Simulation summary

ceria (cerium(IV) oxide) [Fm$\bar{3}$m], +1.5% equibiaxial strain in (111), other strain components zero
functional: DD-r²SCANH
computed energy band gap: 3.14 eV
lab value: unstrained CeO2 (fluorite, Fm-3m): band gap 3.23 eV (diffuse reflectance)

tetragonal MnCd$_{3}$Se$_{4}$ [P$\bar{4}$2m], at the lattice parameters of MnHg$_{3}$Se$_{4}$
functional: r2SCAN
net spin moment: 0.00 μB/atom

Au2ZnSiTe4 [I-42m]
functional: M06-HF
computed energy band gap: 4.80 eV

Cr3Si-type trimolybdenum silicide
functional: optB86b-vdW
V/N: 14.6 Å³/atom
lab value: volume 14.58 Å³/atom (diffraction)

cubic PtAg$_{3}$ [Pm$\bar{3}$m], +2% equibiaxial strain in (111)
functional: HSE12s
remark: without LO-TO splitting
highest optical phonon frequency at Γ: 165 cm-1

β-dialuminium titanium pentaoxide [Cmcm], +0.75% equibiaxial strain in (100)
functional: PBEsol
static dielectric constant κ: 15.5

orthorhombic RbKAlF$_{5}$ [Pmmm]
functional: LDA
m$_{e}$*: 0.94 m0

monoclinic InAu$_{2}$Sb [Pm], under uniaxial strain of -0.75% in the [010] direction
functional: r2SCAN
maximum first-shell bond length around antimony: 2.904 angstrom
mean transverse strain ε$_{trans}$: 0.298 %